Computed values

| formula | space group | system | theory | volume per atom [A^3/atom] | experimental value |
|---|---|---|---|---|---|
| Sn4SSe3 | #12 | - | SCAN | 26 | - |
| TiZr3N | #221 | - | r²SCAN | 18 | - |
| Cu2ScHfSi2 | #11 | -1.2% isotropic strain within the (100) plane | GGA-PBEsol | 15 | - |
| KTP-type TiRbPO5 | - | at 10 gigapascals | PET-MAD-S 1.6+D3(BJ) (machine-learned potential) | 13 | TiRbPO5 (Pna21) at ambient pressure: volume = 14.00 Å³/atom (diffraction) |
| Sn4Ag2Cu | #12 | - | optB88-vdW | 23 | - |
| InPt2Ti2 | #127 | - | LDA | 16 | - |
| YBiS | P4/nmm | - | PET-OMAD-S (machine-learned potential) | 25 | - |
| LiIBr2 | #166 | - | HSE06 | 32 | - |
| GaCd2NaO4 | #121 | - | LDA | 14 | - |
| LiYbAg2P2 | P-3m1 | - | r²SCAN+rVV10 | 17 | - |
| NbMo2S3Te2Se | Cm | - | rVV10 | 22 | - |
| MoP2 | #12 | +2.4% [001] uniaxial strain | r²SCAN | 15 | - |
| Al2Ni5Mg | #139 | - | PET-OMat-S (machine-learned potential) | 12 | - |
| Sn2PbCaTe4 | #10 | - | PET-OMAD-S (machine-learned potential) | 32 | - |
| RbAg2AuSe2 | C2/m | - | r²SCAN+D3(BJ)-ATM | 29 | - |
| Ti4CaSrO10 | #1 | - | GGA-PBEsol | 13 | - |